DFT results

We ran MACE-MPA-0 (machine-learned potential) on wurtzite MgTe (at 4 GPa) and found that its volume per atom is 31.5 Å³ per atom. Experiment gives MgTe (P63mc) at ambient pressure a volume of 33.00 Å³/atom (diffraction).
When In4GaP3Sb2 (R3m) is calculated with PET-OMat-S (machine-learned potential), the formation enthalpy is -0.11 eV per atom.